DFT results

Calculations on Sc2Co12Si7 (space group P-6) with r2SCAN yield a bulk modulus of 188 GPa.
With r2SCAN, we obtain for NSiTi2 (space group P6_3/mmc, #194) a bulk modulus of 193 GPa.
With r2SCAN, we obtain for Nb4NiSi (space group P4/mcc, #124) a bulk modulus of 200 GPa.
Calculations on distrontium germanide (space group Fm-3m, #225) with r2SCAN yield a bulk modulus of 30 GPa.
With r²SCAN+rVV10, we obtain for Hg2Cd3SeS4 (space group Cm) a bulk modulus of 61 GPa.
With r²SCAN+rVV10, we obtain for ordered CdSnSb0.5P1.5 (space group C2, #5) a bulk modulus of 60 GPa.
Calculations on HgZn4Se5 (space group I-4) with r²SCAN+rVV10 yield a bulk modulus of 65 GPa.
With r2SCAN, we obtain for CuPd2Sr3 (space group Pnma, #62) a bulk modulus of 37 GPa.
Calculations on ordered In0.5Al0.5Se (space group I4/mcm, #140) with r2SCAN yield a bulk modulus of 34 GPa.
Calculations on Ba3SeO6 (space group R-3) with r²SCAN+rVV10 yield a bulk modulus of 111 GPa.
Calculations on PbGeO3 (space group R-3) with r2SCAN yield a bulk modulus of 41 GPa. In the lab, PbGeO3 (Pm-3m) shows a bulk modulus of 196 GPa (powder, Birch-Murnaghan fit to diamond-anvil-cell P-V data).
Calculations on InS2Sb (space group R-3m, #166) with r²SCAN+rVV10 yield a bulk modulus of 67 GPa.
Calculations on triclinic iron orthovanadate (space group P-1, #2) with r²SCAN+U yield a bulk modulus of 97 GPa. When FeVO4 (P-1) is measured, the bulk modulus is 80 GPa (give or take 4, by x-ray diffraction under pressure, on a single crystal).
Calculations on AuNaSn (space group Imm2, #44) with r2SCAN yield a bulk modulus of 50 GPa.
With r²SCAN+U, we obtain for Cr2LiO8Sc (space group I-4m2, #119) a bulk modulus of 101 GPa.
With r2SCAN, we obtain for ordered Ba0.5Sr0.5O (space group P4/mmm, #123) a bulk modulus of 83 GPa.